First-principles data

hexagonal La2O3, (0001) biaxial strain, ε = +2%; PW91; atomic volume 17 A^3/atom [experiment: unstrained La2O3 (Ia-3): volume 18.62 Å³/atom (diffraction)]